## ilmenite magnesium titanate
optB88-vdW results
modulus of elasticity in shear (isotropic): 88.9 GPa
Young's modulus (isotropic average): 227 GPa
effective isotropic Poisson ratio: 0.276
second-order elastic constant C$_{11}$: 324 GPa
second-order elastic constant C$_{12}$: 136 GPa
second-order elastic constant C$_{13}$: 87.7 GPa

## LiGdF$_4$ (lithium gadolinium fluoride) [#88]
B3LYP results
a-axis length: 5.257 Å
c: 11.069 Å

## B2 YIr [Pm-3m]
LAK results
Ir spin magnetic moment m$_s$: 0.60 Bohr magnetons

## LaAu$_2$Ge$_2$ [#139]
r²SCAN results
cell volume per atom: 21.0 Å³ per atom

## pyrite-type manganese disulfide
vdW-DF-cx results
modulus of elasticity in shear (isotropic): 108 GPa
Young's modulus (isotropic average): 263 GPa
effective isotropic Poisson ratio: 0.218
second-order elastic constant C$_{11}$: 374 GPa
second-order elastic constant C$_{12}$: 45.8 GPa
second-order elastic constant C$_{13}$: 45.8 GPa

## BaHgS$_2$ [#26]
r2SCAN, corrected for spin-orbit coupling results
enthalpy of formation: -1.40 eV per atom

## AlB2-type manganese diboride
PBE+D3 results
cell volume per atom: 7.4 Å³ per atom
experiment: volume = 7.93 Å³/atom (diffraction)

## defect chalcopyrite mercury gallium selenide
r²SCAN results
cell volume per atom: 26.1 Å³ per atom

## NdB6 [Pm-3m]
AM05 results
enthalpy of formation: -0.47 eV per atom
experiment: formation enthalpy = -327 kJ/mol, or -0.484 eV per atom (at 298 K)

## antiperovskite tetrairon nitride
PBE+U results
net spin moment: 1.11 μ_B/atom
experiment: saturation moment per atom = 1.78 μB (0 K, absolute saturation)

## Co3S4 [Fd-3m]
BLYP results
calculated band gap: 0.07 eV

## LiGaO2 [Pna21]
r2SCAN+D4 results
incompressibility: 98 GPa

## pyrite-type silicon diphosphide
r2SCAN0 results
a-axis length: 5.688 Å
experiment: a = 5.691 Å (diffraction)

## chalcopyrite ZnSnP2 [I-42d]
PBEsol, harmonic, on the crystal relaxed again in that results
remark: without LO-TO splitting
highest Γ-point phonon frequency: 350 cm^-1

## witherite (BaCO3) [Pnma]
r²SCAN results
enthalpy of formation: -2.45 eV per atom
experiment: formation enthalpy = -1219 kJ/mol (witherite, 298 K)

## α-quartz GeO2 [P3121]
revPBE results
cell volume per atom: 15.0 Å³ per atom
experiment: volume = 13.53 Å³/atom (diffraction)